{"formula": "Ti2TaSi6(001)", "sg": "C222, orthorhombic", "case": "13.1 Å film", "xc": "PBEsol", "D(E) averaged from about 0.2 eV below to about 0.2 eV above E_F [states/eV per atom]": 0.533}
{"formula": "Ta2Mn3Ge", "sg": "P6_3/mmc, hexagonal", "case": "neutral vacant germanium site (Va_{Ge}), 36-atom cell, from the pure elements", "xc": "r2SCAN", "E_form [eV]": 3.84}
{"formula": "Nb3B2", "sg": "P4/mbm, tetragonal", "case": "selenium substituting for boron (Se_{B}), 1 in 12", "xc": "r2SCAN", "lattice parameter a [Å]": 6.259, "length of lattice vector c [Å]": 3.330, "mean dopant–nearest-neighbour distance [Å]": 2.222, "atomic volume change ΔΩ/Ω_0 [%]": 2.752}
{"formula": "Ca3Pt6PdB2", "sg": "C2/m, monoclinic", "case": "neutral vacant platinum site (Va_{Pt}) (12-fold site), 36-atom cell", "xc": "rVV10", "D(E) averaged from about 0.4 eV below to about 0.4 eV above E_F [states/eV per atom]": 0.284}
{"formula": "wurtzite indium arsenide", "xc": "r²SCAN+D3(BJ)", "remark": "doubtful: it includes the strain energy of another functional's geometry", "enthalpy of formation [eV/atom]": -0.36, "experiment": "InAs (F-43m): formation enthalpy -13.5 kcal/mol (298 K)"}
{"formula": "CuAgSi4P6", "sg": "Cm, monoclinic", "xc": "r2SCAN", "bulk modulus B [GPa]": 99}
{"formula": "Sr4PbS5(110)", "sg": "I4/m, tetragonal", "case": "6.7 Å film", "xc": "HSE06", "VBM depth below vacuum [eV]": 4.46}
{"formula": "MoSi2O6", "sg": "C2/c, monoclinic", "case": "neutral copper interstitial defect (Cu_{i}), 36-atom cell", "xc": "HSE06", "D(E) averaged from about 0.4 eV below to about 0.4 eV above E_F [states/eV per atom]": 0.007, "net spin magnetization integrated over the cell [μB]": 1, "largest on-site spin moment [μB]": 0.944}
{"formula": "ErTiGe", "sg": "P4/nmm, tetragonal", "xc": "PBEsol", "volume [Å³/atom]": 20.4, "experiment": "volume 20.22 Å³/atom (diffraction)"}
{"formula": "InGa2Al2Sb5", "sg": "Cm, monoclinic", "case": "lead substituting for gallium (Pb_{Ga}) (site 1 of 2), 1 in 6", "xc": "r2SCAN", "remark": "doubtful", "ΔE_sub [eV]": 1.12}
{"formula": "hexagonal gallium telluride", "case": "manganese substituting for tellurium (Mn_{Te}), 1 in 16", "xc": "SevenNet-0+D3(BJ) (machine-learned potential)", "ΔE_sub [eV]": 2.53}
{"formula": "Ti4MnCo", "sg": "P2/m", "xc": "r2SCAN", "volume [Å³/atom]": 14.2}
{"formula": "Tl2MnSiSe4(100)", "sg": "I-42m, tetragonal", "case": "4.0 Å film", "xc": "HSE06", "remark": "not the ground state", "E_vac − E_CBM [eV]": 4.69}
{"formula": "NiSbAs(100)", "sg": "Pmn2_1, orthorhombic", "case": "9.3 Å film", "xc": "MACE-MPA-0 (machine-learned potential)", "specific surface energy [J m-2]": 0.88}
{"formula": "LaYTl2S4", "sg": "P2/m, monoclinic", "case": "neutral thallium-on-lanthanum antisite (Tl_{La}), 32-atom cell", "xc": "HSE06", "calculated width of the largest electronic gap close to E_F [eV]": 1.062, "calculated HOMO-LUMO gap [eV]": 0.758}
{"formula": "Ta2W2S7Te", "sg": "P3m1, trigonal", "case": "vanadium substituting for tungsten (next to 3 S and 3 Te), 1 in 8", "xc": "r²SCAN+D3(BJ)", "lattice parameter a [Å]": 3.293, "length of lattice vector c [Å]": 24.96, "⟨d⟩ from the doped site to its 6 NNs [Å]": 2.509, "atomic volume change ΔΩ/Ω_0 [%]": 0.006}
{"formula": "NbCrPt6", "sg": "P4/mmm, tetragonal", "case": "neutral vacant niobium site (Va_{Nb}), 32-atom cell", "xc": "r2SCAN", "D(E) averaged from about 0.4 eV below to about 0.4 eV above E_F [states/eV per atom]": 0.888, "spin polarisation in the vicinity of the Fermi level [%]": 37.55, "largest on-site spin moment [μB]": 3.479}
{"formula": "BaPtBi3", "sg": "P1, triclinic", "case": "potassium substituting for barium (K_{Ba}), 1 in 6", "xc": "PBEsol", "D(E) averaged from about 0.4 eV below to about 0.4 eV above E_F [states/eV per atom]": 0.485}
{"formula": "FeGe2", "case": "(100) film, about 9 Å thick, with Si for the outermost Ge", "xc": "r2SCAN", "calculated E_gap [eV]": 0.00}
{"formula": "In3AsS3", "sg": "Cm", "case": "(010) surface, 6.1 Å film", "xc": "PBEsol", "calculated minimum vertical band gap [eV]": 1.151}
{"formula": "Zr6N", "sg": "C2/m, monoclinic", "xc": "optPBE-vdW", "D(E) averaged from about 0.4 eV below to about 0.4 eV above E_F [states/eV per atom]": 0.952}
{"formula": "Hf2ZrNbN4", "sg": "I-4m2, tetragonal", "xc": "PBEsol", "D(E) averaged from about 0.4 eV below to about 0.4 eV above E_F [states/eV per atom]": 0.372}
{"formula": "Cd4HgZnS6", "sg": "P3m1, trigonal", "case": "neutral mercury-on-sulfur antisite (Hg_{S}) (site 5 of 6), 36-atom cell, from the pure elements", "xc": "PBEsol", "remark": "doubtful", "E_form [eV]": 3.73}
{"formula": "CuAg2TaSSe3", "sg": "Cm, monoclinic", "xc": "PBEsol", "bulk modulus B [GPa]": 31}
{"formula": "W2Mo2S5Te3", "sg": "P3m1, trigonal", "case": "antimony substituting for tellurium (Sb_{Te}) (site 3 of 3), 1 in 9", "xc": "r²SCAN+D3(BJ)", "ΔE_sub [eV]": 1.04}
{"formula": "SrBiAs", "sg": "Cmcm", "case": "(001) surface, 4.3 Å film", "xc": "SG4", "remark": "doubtful", "D(E) averaged from about 0.2 eV below to about 0.2 eV above E_F [states/eV per atom]": 0.972}
{"formula": "Sc3Ru2Ni", "sg": "P4/mmm, tetragonal", "xc": "r²SCAN+rVV10", "D(E) averaged from about 0.4 eV below to about 0.4 eV above E_F [states/eV per atom]": 0.499}
{"formula": "In2AlP3", "sg": "C222", "case": "neutral P-on-In antisite (site 2 of 3), 48-atom cell", "xc": "LDA", "calculated width of the largest electronic gap close to E_F [eV]": 0.649, "calculated HOMO-LUMO gap [eV]": 0.469}
{"formula": "MgZr2Ti", "sg": "P4/mmm, tetragonal", "xc": "SOGGA", "remark": "doubtful: it includes the strain energy of another functional's geometry", "enthalpy of formation [eV/atom]": 0.01}
{"formula": "ordered Hg0.5Mg0.5Te(11-20)", "sg": "R3m, rhombohedral", "case": "9.2 Å film", "xc": "HSE06@PBE", "VBM depth below vacuum [eV]": 5.78}
{"formula": "MnB2GeO6", "sg": "R-3", "case": "Si substituting for B, 1 in 8", "xc": "GW (G0W0 from r²SCAN)", "calculated HOMO-LUMO gap [eV]": 2.097}
{"formula": "HfSnPtS6", "sg": "P312, trigonal", "xc": "HSE06", "calculated E_gap [eV]": 2.18}